First-principles data

crystal, space group, system, functional, remark, atomic volume [Å3/atom], experiment
Ag₂Mg₂AsP, P4mm, 3 + 3 superlattice, DFT-r2SCAN, -, 18.3, -
RuPdBaSiGe, C222, 1 + 1 superlattice, DFT (LDA), -, 19.9, -
Sn₈AuCuNi₂, P4/mmm, 2 + 2 superlattice, DFT-r2SCAN, -, 21.9, -
CoOs₃Sc₂, R3̄m, -, DFT-PBEsol, -, 15.5, -
Ni₃Mo, P4/mmm, -, OFR2, -, 11.6, Ni3Mo (Pmmn): volume 11.90 Å³/atom (diffraction)
Mg₂BeSSe₂, Imm2, -, DFT-HSE06, -, 21.7, -
YGe₃, Cmcm, -, PET-OMAD-S (machine-learned potential), -, 20.0, -
Ru₄HgCdP₂, Amm2, 1 + 1 superlattice, DFT-r2SCAN, -, 15.4, -
PtAlIn, P4/mmm, 2 + 2 superlattice, MS-B86bl, -, 19.5, -
NbPt3, I4/mmm, -, DFT-r2SCAN, -, 15.6, NbPt3 (P21/m): volume 15.35 Å³/atom (diffraction)
omega-phase Ti, -, -, DFT-PBEsol, -, 16.4, Ti (P63/mmc): volume 17.66 Å³/atom (diffraction)
TiAu₂, Cmcm, -, EAM (force field), -, 17.7, TiAu2 (I4/mmm): volume 16.74 Å³/atom (diffraction)
CaLiCl₃, R3c, -, DFT-r2SCAN, -, 23.2, -
Al₃CuAg₂WMo, P4mm, 1 + 1 superlattice, EAM (force field), -, 16.4, -
TaPt3, P-6m2, -, DFT-PBEsol, -, 15.6, TaPt3 (Pmmn): volume 15.39 Å³/atom (diffraction)
Al₄Ni₂ScLu, Amm2, 1 + 1 superlattice, DFT-PBEsol, -, 16.1, -
BiInAu₃Sb, Cmmm, 1 + 1 superlattice, DFT-r2SCAN, -, 23.9, -
YLuBi2O8, P-1, 2 + 2 superlattice, DFT-r2SCAN, -, 12.9, -
Pd6SeS, Amm2, 1 + 1 superlattice, PET-MAD-S 1.6 (machine-learned potential), -, 16.3, -
BaSi₂, P6/mmm, -, vdW-DF, -, 27.1, volume 26.87 Å³/atom (diffraction)
GaMgTi, P6₃/mmc, -, SOGGA, -, 16.7, -
CuNaBrI, P3m1, -, DFT-PBEsol, -, 30.1, -
Mg4ZnHgAs4, P3m1, 2 + 2 superlattice, DFT-HSE06, -, 20.9, -
K₂Tl₂SeS, Pmc2₁, 1 + 1 superlattice, DFT-PBEsol, -, 30.3, -
BiIn, P2₁/m, 4 + 4 superlattice, DFT-PBEsol, -, 28.8, BiIn (P4/nmm): volume 29.88 Å³/atom (diffraction)
Ag₂Y₂SiGe, P3̄m1, 2 + 2 superlattice, PET-MAD-S 1.6 (machine-learned potential), -, 21.0, -
Ca3MgN, Pm-3m, -, PET-MAD-S 1.6 (machine-learned potential), -, 24.9, -
AgNiCu₄, Amm2, -, PET-OMat-S (machine-learned potential), -, 12.6, -
InPd₄Li, F4̄3m, -, PET-MAD-S 1.6 (machine-learned potential), -, 16.9, -
ordered InSe₀.₅S₀.₅, Pmn2₁, 2 + 2 superlattice, DFT-PBEsol, doubtful: it relaxed to a cell whose proportions differ from the given one's by over 8%, 24.3, -
NbTaSc₂N₄, R3m, 1 + 1 superlattice, DFT-PBEsol, -, 10.7, -
SnW₃, Pm3̄n, -, PET-OMAD-S (machine-learned potential), -, 16.5, -